With r2SCAN, we obtain for hexagonal ordered Cu₃Ga₀.₅Al₀.₅ (#187) a density of 8.23 g cm⁻³, an energy relative to the most stable decomposition products of 6 meV per atom, an energy of cohesion of 3.87 eV atom⁻¹ and a DOS(EF) of 0.31 per eV per atom.
Calculations on Ca2AlF7 (C2/m) with a calculation of Ce³⁺'s light (PBEsol ΔSCF and a learned potential's force constants) yield a width of each of the two Ce³⁺ emission bands at 300 K of 305 meV.
Calculations on interstitial hydrogen in monoclinic KYSiSe₄ (#4) with r2SCAN+rVV10, against HSE06's band edges yield a depth of the donor charge transition level from the CBM of 1.38 eV, an acceptor ionization energy of 1.74 eV and a trap depth of the deepest defect level, relative to the nearest band edge of 1.38 eV.
With r2SCAN, we obtain for the (110) surface of MgPd2Sb (Fm-3m) an E_surf of 0.78 J m⁻².
With r2SCAN, we obtain for tetragonal MgTa₂O₆ (magnesium tantalum oxide) (#136) a net magnetization of 0.00 Bohr magnetons per atom.
Calculations on monoclinic FeGaO₂Cl₂ (#4) with r2SCAN+U+rVV10 yield a theoretical direct gap Eg^dir of 2.76 eV.
With r2SCAN, we obtain for monoclinic Tc₃Al₃Ge₂Si (#5) a ΔEf of -0.50 eV atom⁻¹.
With r2SCAN, we obtain for half-Heusler LuNiSb a net magnetization of 0.00 Bohr magnetons per atom.
With PBE, we obtain for a (100) slab of cubic LiLa₃ intermetallic (#221) an E_surf of 0.70 J m⁻².
With r2SCAN, we obtain for a (0001) slab of hexagonal Pt₂InSn₂ intermetallic (#194) a r²SCAN adsorption energy of C of 4.81 eV, a CH₃ adsorption energy (r2SCAN) of 0.83 eV and a difference in adsorption energy (C minus CH₃) at the r2SCAN level of 3.98 eV.
With r2SCAN, we obtain for tetragonal LaCuC (lanthanum copper carbide) (#131) a net magnetization of 0.00 Bohr magnetons per atom.
With r2SCAN, we obtain for tetragonal SrSO₄ (#121) a mean atomic volume of 14.3 Å3/atom. In the lab, SrSO4 (Pnma) shows a volume of 12.83 Å³/atom (diffraction).
Calculations on tetragonal Cs₃BN₂(100) (#139) with r2SCAN+rVV10 yield an E_surf of 0.25 J m⁻².
Calculations on a (001) slab of tetragonal ThCo₂GaGe (thorium cobalt gallium germanide) (#107) with RPBE yield an E_ads(H) from RPBE of -0.36 eV.
With r2SCAN, we obtain for 4H-SiC:Al ([Al] = 10^18.3 cm⁻³, growth temperature 1350 °C, anion share 1) (remark: an upper limit) a base-10 logarithm of the compensating charge per cubic centimeter of 12.
Calculations on Ir4Ga4Sn (P4mm) (no spin) with r2SCAN yield a theoretical energy gap of 0.00 eV.